DFT results

When BiRuO3 in No. 160 is calculated with MACE-MPA-0 (machine-learned potential), the volume per atom is 13.5 Å^3/atom.

We ran GW (G0W0@PBE) on Tl3SbS3 in No. 160 (uniaxial strain ∥ [11-20]: +2.25%) and found that its theoretical direct gap E_g,dir is 1.750 eV.

Experiment gives SnSe (Pnma) a bulk modulus of 31 GPa (isothermal). We ran DFT (LDA) on alpha-tin monoselenide and found that its K_0 is 38 GPa.

We ran MACE-MPA-0+D3(BJ) (machine-learned potential) on GeSiO4 in No. 65 (uniaxial strain ∥ [100]: +2%) and found that its E_strain is 4.921 meV/atom and its uniaxial normal stress (compression negative) is 8.896 GPa.